Simulation summary

Crystal; Symmetry; Case; Theory; Remark; Result; experiment
L10 FePt; P4/mmm; +1.6% biaxial strain in the (001) plane; PBE; -; atomic volume 14.2 Å3/atom; unstrained FePt (P4/mmm): volume 13.70 Å³/atom (diffraction)
YScInN3; P3m1; -; MACE-MPA-0 (machine-learned potential); -; minimum optical phonon frequency ω_min at the Γ point (imaginary modes negative) 79.08 cm-1; -
ordered YInAl0.5Ga0.5N3; Pm; -; PBE; -; "ρ_calc 6.608 g/cm3; mean nearest-neighbour distance 2.230 angstrom; cell parameter a 5.723 angstrom; lattice parameter b 3.295 angstrom; cell parameter along the c axis 7.838 angstrom; β (conventional cell) 90.33 degrees"; -
ordered Sn0.5Ge0.5; Imm2; +1% uniaxial strain along [010]; GFN1-xTB (tight binding); -; "energy relative to the unstrained structure 0.416 meV atom⁻¹; axial stress under uniaxial loading (tensile positive) 0.565 GPa"; -
RhPt; R-3m; -; PBEsol; -; "ρ_calc 17.35 g/cm3; mean nearest-neighbour distance 2.717 angstrom; cell parameter a 2.727 angstrom; cell parameter along the c axis 13.28 angstrom; average distance from the Rh site to its 12 nearest neighbors 2.722 angstrom"; -
ZrWMo2N4; P-3m1; -; PBE; -; enthalpy of formation -0.57 eV per atom; -
MnPt2CoB2; Cm; -; PBEsol; -; enthalpy of formation -0.17 eV per atom; -
silver(I) chloride (AgCl); P63mc; -; PBE; -; calculated electronic band gap 1.30 eV; AgCl (Fm-3m): band gap 3.25 eV (0 K, indirect)
wurtzite InN; P63mc; +3% uniaxial strain along [0001], other dimensions held; GFN1-xTB (tight binding); -; minimum optical phonon frequency ω_min at the Γ point (imaginary modes negative) 69.85 cm-1; -
beta-quartz silicon dioxide; -; -3% biaxial strain in the (11-20) plane; PBE; -; calculated electronic band gap 5.53 eV; unstrained SiO2 (phase not stated): band gap 9.0 eV (300 K)
Mo4Se3S5; Cm; -1.2% biaxial strain in the (100) plane; LDA; -; hole effective mass (harmonic mean over directions) 0.910 m₀; -
2H-elemental silver; -; started as hcp; PET-OMAD-S (machine-learned potential); -; K0 115 GPa; Ag (Fm-3m): bulk modulus 100.7 GPa (298 K, isothermal)
LuBa2Cu3O6; P4/mmm; -2.4% biaxial strain in the (001) plane; PET-MAD-S 1.6 (machine-learned potential); -; atomic volume 14.2 Å3/atom; unstrained LuBa2Cu3O6 (P4/mmm): volume 14.55 Å³/atom (diffraction)
Co2NiSn; F-43m; -; LDA; -; total magnetic moment per atom 0.54 Bohr magnetons per atom; -
FeI2; -; sheet; HSE03; doubtful: the run may have ended in a false, metastable or unconverged electronic or spin state; highest spin moment of any atom 3.578 μB; -
CsAuBr2Cl; Cm; -1% biaxial strain in the (100) plane; PET-OMat-S+D3(BJ) (machine-learned potential); -; atomic volume 32.6 Å3/atom; -